Computed values

## monoclinic Cd3S2Se2Zn (Pm), +2.4% (001) biaxial strain, out-of-plane dimension fixed
Stillinger-Weber (force field) results
E(ε) − E(0): 13.22 meV atom⁻¹
avg. in-plane stress (+ = tension): 3.392 GPa

## rhombohedral ordered Zr0.4Ti0.6N (R-3m), pressure: 4.5 GPa
DFT-PBE results
density of states N(E) averaged over approximately E_F ± 0.2 eV: 0.385 states/eV per atom

## NbWS4, sheet, +0.8% biaxial strain in its plane
DFT-PBE results
workfunction: 5.91 eV

## rhombohedral HgPbS2 (R-3m)
PET-MAD-S 1.6 (machine-learned potential) results
heat of formation: -0.39 eV/atom

## trigonal ordered GaP0.5As0.5 (P3m1), biaxially strained by +3% in the (0001) plane
GW (G0W0@PBE) results
theoretical lowest direct band-gap energy E_dir: 0.900 eV
measured: GaP0.5As0.5 (alloy, F-43m): smallest direct gap = 2.04 eV (polycrystal, 1e+17 carriers per cm³, 300 K, electroreflectance)

## eta-Cu2In (P63/mmc)
DFT-PBEsol results
mass density: 9.120 g/cm^3
mean nearest-neighbor separation: 2.569 Å
a: 4.393 Å
unit-cell parameter c: 5.270 Å
d_avg (Cu site to first-shell neighbours): 2.784 Å
measured: a = 4.278, c = 5.249 Å (Ni2In type)

## 15R-CSi, biaxially strained by +0.5% in the (0001) plane
GFN1-xTB (tight binding) results
electron band mass: 0.56 m₀
measured: unstrained CSi (15R, R3m): electron mass = 1 m_e

## monoclinic K4O7V2 (C2/m)
PBE+U results
a: 10.50 Å
length of lattice vector b: 6.345 Å
unit-cell parameter c: 7.378 Å
conventional unit cell angle β: 101.3 deg
measured: a = 10.222, b = 6.231, c = 7.282 Å (powder X-ray diffraction, on the paper's own axes)

## SnGe3 (P-6m2)
B3PW91 results
remark: doubtful
theoretical band gap: 0.44 eV

## zinc-blende SZn (F-43m), biaxially strained by -1% in the (111) plane
WC results
mean atomic volume: 19.5 Å³/atom
measured: unstrained SZn (F-43m): volume = 19.09 Å³/atom (diffraction)

## Ge2SbGaTe5 (P3m1), +1.5% biaxial strain in the (0001) plane
rev-vdW-DF2 results
a: 4.258 Å
unit-cell parameter c: 16.41 Å
mass density: 6.281 g/cm^3
mean nearest-neighbor separation: 2.942 Å
min. Ge–1NN distance: 2.950 Å
distance from Ge to its farthest first-shell neighbor: 3.009 Å

## LiCo7O8 (R-3m)
DFT-PBE results
magnetization M: 0.20 μ_B/atom

## trigonal AlCu2InO4 (P-3m1)
PBEsol+U results
theoretical lowest direct band-gap energy E_dir: 1.734 eV

## triclinic ordered Si2.25Ge0.75N4 (P1), -1.5% (100) biaxial strain, out-of-plane dimension fixed
HSE06@PBE results
theoretical lowest direct band-gap energy E_dir: 5.691 eV

## trigonal As2BiGa2In (P3m1)
PET-OMAD-S (machine-learned potential) results
Hill shear modulus: 23.72 GPa
E_Hill: 61.46 GPa
c11: 84.61 GPa
c12: 34.20 GPa
c13: 29.42 GPa
c33: 96.12 GPa

## Pb2ScNbO6 (P4/mmm)
DFT-PBE results
remark: doubtful
electron band mass: 0.45 m₀